r²SCAN+D4 run on delafossite LaCuO2 (R-3m), (10-10) face, t_film = 6.7 Å finished: EA = 3.48 eV
LDA run on W3MoSi8 (Cmmm), (010) surface, 7.9 Å film (remark: doubtful: it includes the strain energy of another functional's geometry) finished: surface energy per unit area = 2.69 J/m^2
PBE run on tetragonal NbP (I4_1md), (110) face, t_film = 10.6 Å (remark: doubtful: it includes the strain energy of another functional's geometry) finished: surface energy per unit area = 2.16 J/m^2
Stillinger-Weber (force field) run on trigonal HgZnSSe (P3m1) finished: volume per atom = 23.8 Å^3/atom
LDA run on tetragonal Al2SbBi (P-4m2), neutral Va_Al, 32-atom simulation cell, with respect to the elemental phases (remark: doubtful) finished: energy of formation = 1.57 eV
PBE run on orthorhombic CaZnCu4O6 (Pmm2) finished: mean bond length at the Zn site for 6-fold coordination = 2.212 Å
MACE-MPA-0 (machine-learned potential) run on Hf2CSn MAX phase (P6_3/mmc), neutral Va_Hf, 32-atom simulation cell, with respect to the elemental phases finished: energy of formation = 3.99 eV
HSE06 run on trigonal ScAlN2 (P3m1) finished: calculated minimum direct energy gap = 4.493 eV
LDA run on orthorhombic FeB (Pnma), (001) face, t_film = 4.0 Å finished: total magnetic moment per atom = 0.94 Bohr magnetons per atom
PBEsol run on orthorhombic VNbO4 (Imm2), F_O (next to 1 Nb and 2 V), 6.25% F substitution (remark: doubtful: the average over energy may be far from the value at the Fermi level itself, and can even change the other way) finished: density of states N(E) averaged over approximately EF ± 0.4 eV = 0.315 states/eV per atom, spin polarisation in the vicinity of the Fermi level = 56.57 %
PBE+D3(BJ) run on monoclinic BiSbSeTe2 (P2/m), two-dimensional structure, 3-layer slab (remark: doubtful: the gap is so narrow that the bands may be inverted) finished: harmonic mean of the directional hole effective masses = 0.414 mₑ
HSE06@PBE run on orthorhombic SnSiO4 (Cmmm), (010) face, t_film = 9.7 Å finished: EA = 5.25 eV
PBEsol run on orthorhombic Ti2CuAl (Pmmm), (110) face, t_film = 6.9 Å finished: vacuum work function = 4.37 eV
PET-MAD-S 1.6 (machine-learned potential) run on orthorhombic Al4As3Sb (Pmm2) finished: Debye temperature from elastic constants = 350.0 K
PBE0@PBE run on chalcopyrite ZnGeP2 (I-42d), (110) surface, 3.8 Å film finished: EA = 3.79 eV; vs experimental value: ZnGeP2 (I-42d): electron affinity = 3.5 eV
PBE+D3(BJ) run on AuSbS2 (P4mm) finished: volume per atom = 21.5 Å^3/atom
PBE run on clinopyroxene MgGeO3, (001) face, t_film = 5.1 Å finished: EA = 3.68 eV
r2SCAN run on rhombohedral Pb2SeTe (R-3m), (11-20) face, t_film = 6.7 Å finished: vacuum work function = 4.42 eV
LDA run on orthorhombic Cu4MnCdSn2S8 (Amm2) finished: density of states N(E) averaged over approximately EF ± 0.4 eV = 0.161 states/eV per atom, spin polarisation in the vicinity of the Fermi level = 8.41 %, highest spin moment of any atom = 3.896 Bohr magnetons, formation energy referenced to the I-42m phases of Cu2MnSnS4 and Cu2CdSnS4 = 4.862 meV atom⁻¹
HSE06 run on YSb, (001) slab, around 9 Å in thickness (remark: doubtful: this k-mesh is coarse for a metal) finished: vacuum work function = 3.94 eV
LDA (VWN) run on orthorhombic LaAu2 (Imma) finished: density of states N(E) averaged over approximately EF ± 0.4 eV = 0.738 states/eV per atom
r2SCAN run on double perovskite K2NaAlH6 finished: volume per atom = 12.9 Å^3/atom
rev-vdW-DF2 run on orthorhombic TaNbN2 (Imm2), (100) face, t_film = 8.8 Å (remark: doubtful: it includes the strain energy of another functional's geometry) finished: surface energy per unit area = 3.43 J/m^2
PBE run on rhombohedral LaYAl2O6 (R32) finished: mass per unit volume = 5.813 g/cm3, mean NN distance = 2.003 Å, cell parameter a = 5.362 Å, cell parameter along the c axis = 13.00 Å, mean bond length at the Y site for 3-fold coordination = 2.290 Å, mean bond length at the La site for 3-fold coordination = 2.408 Å
WC run on perovskite-type RbNbO3 (Amm2), neutral Va_Nb, 30-atom supercell finished: total spin magnetic moment of the cell = 1 Bohr magnetons, highest spin moment of any atom = 0.346 Bohr magnetons
LDA run on rhombohedral In3Te4 (R-3m), two-dimensional structure, number of layers: 1 finished: cleaving energy = 0.26 J/m^2
PET-OMat-S (machine-learned potential) run on monoclinic Ga4Al2As5N (Pm) finished: aggregate compressional wave velocity VP = 5.100 km s⁻¹, polycrystalline shear wave velocity = 2.933 km s⁻¹, Debye temperature from elastic constants = 351.4 K
HSE06@PBE run on 1T-SnS2, two-dimensional structure, 4-layer slab finished: calculated minimum direct energy gap = 2.471 eV; vs experimental value: bulk SnS2 (CdI2 type, P-3m1): smallest direct gap = 2.88 eV (single crystal, forbidden direct transitions, optical absorption)
SevenNet-0 (machine-learned potential) run on rhombohedral Zr2CO (R-3m), (10-10) face, t_film = 5.7 Å finished: surface energy per unit area = 2.10 J/m^2
MACE-MPA-0 (machine-learned potential) run on tetragonal GeO2 (P4_32_12) finished: volume per atom = 16.1 Å^3/atom; vs experimental value: GeO2 (P42/mnm): volume = 9.26 Å³/atom (diffraction)
BLYP run on Ta3Nb2C5 (R-3m) finished: density of states N(E) averaged over approximately EF ± 0.4 eV = 0.345 states/eV per atom
PBEsol run on hexagonal CaGa2GeTe (P6_3mc), neutral Ge_Ga (next to 1 Ga and 3 Te), 30-atom simulation cell, with respect to the elemental phases (remark: doubtful: it includes the strain energy of another functional's geometry) finished: energy of formation = 0.90 eV